First-principles data

According to r2SCAN meta-GGA, FOY (space group P2/c, No. 13) has a formation energy per atom of -4.18 eV per atom. As measured, FOY (R-3m) has a formation enthalpy of -1235 kJ/mol (powder, 298 K, oxide melt drop solution calorimetry).
According to r2SCAN meta-GGA, Zn2TiSnN4 (space group Pmn21) has a formation energy per atom of -0.56 eV per atom.
According to r2SCAN meta-GGA, gallium vanadium oxide (GaVO4) (space group P2_1/c, No. 14) has a formation energy per atom of -2.32 eV per atom.
At the r2SCAN meta-GGA level, Ga12N14O2Zn5 (space group Pm, No. 6) shows a formation energy per atom of -0.64 eV per atom.
According to r2SCAN meta-GGA, Ba6OSSn2 (space group P2_1/c, No. 14) has a formation energy per atom of -1.49 eV per atom.
At the r2SCAN+rVV10 level, AgGeMg2PdSb (space group R3m, No. 160) shows a formation energy per atom of -0.33 eV per atom.
At the r2SCAN+rVV10 level, La3YSb4Te4 (space group P4mm) shows a formation energy per atom of -1.44 eV per atom.
At the r2SCAN meta-GGA level, scandium rhenium ruthenium nitride (Sc9Re12Ru8N6) (space group P312, No. 149) shows a formation energy per atom of -0.76 eV per atom.
At the r2SCAN meta-GGA level, CLu5N4 (space group P4/nmm, No. 129) shows a formation energy per atom of -1.69 eV per atom.
At the HSE06 hybrid DFT level, BaLaNb2O3N3 (space group Pmc21) shows a formation energy per atom of -2.17 eV per atom.
According to r2SCAN meta-GGA, GeNa2S3Sn (space group Cm, No. 8) has a formation energy per atom of -0.83 eV per atom.
At the GGA-PBEsol level, K2AgAu2 (space group Immm) shows a formation energy per atom of -0.17 eV per atom.
According to r2SCAN meta-GGA, Ca2Cl2O (space group C2/c, No. 15) has a formation energy per atom of -2.92 eV per atom.
According to GGA-PBEsol, Ir2Cu3 intermetallic (space group R-3m, No. 166) has a formation energy per atom of 0.07 eV per atom.
According to r2SCAN meta-GGA, titanium silicide (Ti8Si) (space group I4/mmm, No. 139) has a formation energy per atom of -0.16 eV per atom.
According to r2SCAN meta-GGA, molybdenum oxide (Mo3O8) (space group Cmmm, No. 65) has a formation energy per atom of -2.08 eV per atom.
At the r2SCAN meta-GGA level, Cu4SiPS4 (space group I-4) shows a formation energy per atom of -0.35 eV per atom.
According to r2SCAN meta-GGA, zirconium bismuth nitride (ZrBi3N) (space group P2/m, No. 10) has a formation energy per atom of -0.73 eV per atom.
According to r2SCAN meta-GGA, H2N6TiZr6 (space group R-3m, No. 166) has a formation energy per atom of -1.66 eV per atom.
According to HSE06 hybrid DFT, gallium tin niobium oxide (GaSnNbO6) (space group P-42_1m, No. 113) has a formation energy per atom of -2.13 eV per atom.
At the r2SCAN meta-GGA level, lithium tantalum tungsten nitride (LiTaW3N6) (space group P6_322, No. 182) shows a formation energy per atom of -0.96 eV per atom.
At the r2SCAN+rVV10 level, Hg3I2Te2 (space group Cmm2, No. 35) shows a formation energy per atom of -0.24 eV per atom.
At the r2SCAN meta-GGA level, Ta2NbRu3 (space group Pmma) shows a formation energy per atom of -0.34 eV per atom.
According to r2SCAN meta-GGA, RbAuSnTe3 (space group Ibam) has a formation energy per atom of -0.52 eV per atom.